Simulation summary

r2SCAN meta-GGA gives Ba2LaNbO6 in #12 a shortest distance from La to its first shell of neighbours of 2.387 Å and a longest distance from La to its first shell of neighbours of 2.394 Å.
RPBE gives ZrSiO4 in #119 a volume of 11.8 Å³/atom. In experiments on ZrSiO4 (I41/amd), the volume is 10.86 Å³/atom (diffraction).
DFT (PBE) predicts that LaPt5 in #191 (under biaxial strain of -3% in the (0001) plane) has a volume of 18.4 Å³/atom. When unstrained LaPt5 (P6/mmm) is measured, the volume is 18.42 Å³/atom (diffraction).
PET-MAD-S 1.6 (machine-learned potential) predicts that In2Al3P2As3 in Imm2 has a lowest optical phonon at the zone centre (negative if imaginary) of 53.38 cm⁻¹.
SevenNet-0 (machine-learned potential) gives MgZn2O3 in #44 (ε_[001] = -2.4%, uniaxial) a volume of 12.3 Å³/atom.
DFT-LDA predicts that FeNiB2 in Imma (+3% biaxial strain in the (001) plane) has a calculated band gap of 0.00 eV.
rSCAN gives GeO2 in #181 (with the lattice vectors of TiO2) a calculated smallest direct gap of 2.192 eV. In the lab, unstrained GeO2 (rutile, P42/mnm) shows a band gap of 4.6 eV (single crystal, spectroscopic ellipsometry).
HSE06@PBE gives SrPbF4 in P4/nmm (on the lattice of BaPbF4) a calculated band gap of 5.52 eV.
PET-OMat-S (machine-learned potential) gives FePd3B4 in Pm a volume of 10.0 Å³/atom.
PW91 gives antifluorite Mg2Sn in #225 (remark: without LO-TO splitting) a highest zone-center phonon frequency of 202 cm-1. Measurements on it find a highest zone-centre phonon of 221 cm⁻¹ (antifluorite, ceramic, 300 K, Raman spectroscopy).
r2SCAN meta-GGA predicts that Y2GeSiO7 in #8 (remark: doubtful) has a hole mass (harmonic mean over directions) of 2.812 m_e.
HSE06 hybrid DFT gives MnSe in Cmc21 a calculated band gap of 3.43 eV. In experiments on MnSe (NaCl type, Fm-3m), the band gap is 2.5 eV.
PET-OMat-S (machine-learned potential) gives alpha-quartz SiO2 in P3221 a volume of 13.3 Å³/atom. Experiment gives it a volume of 12.58 Å³/atom (diffraction).
DFT (PBEsol) predicts that a nanosheet of ordered Sb2S0.5Se1.5Te has a calculated smallest direct gap of 0.721 eV.
PBE+D3(BJ) gives zinc-blende BP (ε_[111] = -1.5%, uniaxial) a volume of 11.3 Å³/atom. In experiments on unstrained BP (F-43m), the volume is 11.77 Å³/atom (diffraction).
PBE+D2 gives ZrTe2 in Pa-3 (remark: doubtful: it includes the strain energy of another functional's geometry) an energy relative to the octahedral (1T) structure of 324.4 meV/atom.
DFT (PBEsol) gives ordered Hf0.5Zr0.5NiAl in #38 (+2% equibiaxial strain in (001), other strain components zero) a mean distance to the nearest neighbour of 2.572 Å, a shortest distance from Zr to its first shell of neighbours of 2.715 Å and a longest distance from Zr to its first shell of neighbours of 3.032 Å.
PET-OMAD-S (machine-learned potential) gives MgAl2 in #227 a longitudinal speed of sound in a polycrystal of 6.021 km/s, a transverse speed of sound in a polycrystal of 2.581 km/s and an elastic Debye temperature of 328.0 K.
revPBE predicts that ordered Zr0.25Ti0.75Si2 in #21 has a density of states within about 0.4 eV of the Fermi level of 0.351 states/eV per atom.
PBE+D3 gives InN (remark: doubtful) an elastic constant C44 of 44.43 GPa, a Poisson's ratio (Hill average) of 0.322, a Vickers hardness (empirical estimate) of 7.655 GPa, a longitudinal speed of sound in a polycrystal of 5.380 km/s, a transverse speed of sound in a polycrystal of 2.758 km/s and an elastic Debye temperature of 364.6 K. In experiments on it, the Vickers hardness is 11.2 GPa and the Debye temperature is 674 K (300 K). In experiments on InN (P63mc), the C44 is 55 GPa (film, grazing-incidence inelastic x-ray scattering).
DFT (PBE) predicts that SrCaRu2O6 in I-42m (-2.4% biaxial strain in the (001) plane) has a volume of 11.7 Å³/atom.
PBE+U gives CsRb2Mn2F7 in #139 a formation energy of -3.00 eV/atom.
DFT (PBE) predicts that Pr2MnPd7P3 in #119 has a lattice constant a of 4.167 Å and a lattice constant c of 26.41 Å.
EAM (force field) predicts that FeCoNi2 in #51 has a bulk modulus of 160 GPa.